Calculated properties

VTiZr₂S₈ (P3̄m1)
functional: LDA (VWN)+U
net spin moment: 0.08 μB/atom

Zr₂MnIn₂S₆ (C2/m)
functional: hybrid DFT (HSE06)
net spin moment: 0.45 μB/atom

PtMn₃ (P4̄m2)
functional: mBEEF
net spin moment: 0.00 μB/atom

USiS (P4/nmm)
functional: PBEsol+SOC
net spin moment: 0.42 μB/atom

Ni₃Pd₅Fe₂ (C2/m)
functional: DFT-PBEsol
net spin moment: 0.97 μB/atom

MnLaGe (P4/nmm), -2% uniaxial strain along [001]
functional: DFT (r2SCAN)
remark: doubtful: it relaxed to a cell whose proportions differ from the given one's by over 8%
net spin moment: 1.28 μB/atom

Er₂CCl₂ (P3̄m1)
functional: HSE06+D3(BJ)
net spin moment: 1.20 μB/atom

CdMnGe₂As₄ (I4̄)
functional: EV93
net spin moment: 0.62 μB/atom

VMgF₆ (Cm)
functional: DFT (r2SCAN)
net spin moment: 0.12 μB/atom

Ni₄Pd₃Pt (I4/mmm)
functional: DFT (r2SCAN)
net spin moment: 0.62 μB/atom

Co₃Mn (P4/mmm)
functional: DFT (LDA)
net spin moment: 1.82 μB/atom
measured: Co0.75Mn0.25 (alloy, Fm-3m): saturation moment per atom 0.5 μB (magnetisation)

MnVSe₅ (P2₁/m)
functional: hybrid DFT (HSE06)
net spin moment: 0.57 μB/atom

Ni₄CaO₈ (R3̄m)
functional: DFT (r2SCAN)
net spin moment: 0.15 μB/atom

Y2Mo2O7 (Fd-3m), -0.8% uniaxial strain along [001]
functional: DFT-PBEsol
net spin moment: 0.36 μB/atom

ZrV₄S₁₀ (P3̄m1), -1% biaxial strain in the (0001) plane
functional: r2SCAN+rVV10
net spin moment: 0.27 μB/atom

AlPtV (P6₃/mmc), spins ferromagnetic
functional: DFT-PBEsol
remark: doubtful
net spin moment: 0.06 μB/atom

Bi₂HoO₄I (P4/mmm)
functional: DD-PBE0
net spin moment: 0.50 μB/atom

A15 GaV₃
functional: DFT (r2SCAN)
remark: doubtful
net spin moment: 0.39 μB/atom

C8H28F10N4O2Ti2 (P21/c)
functional: DFT-PBEsol
remark: not the ground state
net spin moment: 0.04 μB/atom

Co₁₂Ti₃Ta (Immm), at 1.5 GPa
functional: DFT-PBEsol
net spin moment: 0.67 μB/atom

AuEu (Cmcm)
functional: PBEsol+SOC
net spin moment: 3.51 μB/atom

ZnCoHfSc (P4mm), spins alternating (110) planes
functional: DFT (r2SCAN)
remark: doubtful
net spin moment: 0.00 μB/atom

Re₂W₂S₃Te₅ (P3m1)
functional: vdW-DF-cx
net spin moment: 0.02 μB/atom

Cu4As6N12O (I-43m), at 12 GPa
functional: DFT-PBEsol
net spin moment: 0.02 μB/atom

VCr₂CdO₆ (R3), +3% uniaxial strain along [11-20], other dimensions held
functional: hybrid DFT (HSE06)
net spin moment: 0.70 μB/atom

CrCdKBr₆ (P312)
functional: hybrid DFT (HSE06)
net spin moment: 0.33 μB/atom

RuBa₃O₆ (C2/m)
functional: hybrid DFT (HSE06)
net spin moment: 0.20 μB/atom

TaMnNi6 (P4/mmm)
functional: DFT (r2SCAN)
net spin moment: 0.61 μB/atom

Co3Pt4Cu5 (P3m1), on the lattice of Co3Ag4Cu5
functional: hybrid DFT (HSE06)
remark: doubtful: the cell isn't fully relaxed
net spin moment: 0.60 μB/atom

CuF₃ (C2/m), +4.5% shear strain between [010] and [001]
functional: SOGGA11-X
net spin moment: 0.50 μB/atom

LaGdH2I4 (C2/m)
functional: r2SCAN+D3(BJ)
net spin moment: 0.88 μB/atom

MnH₂ (Fm3̄m)
functional: DFT-PBEsol
net spin moment: 0.81 μB/atom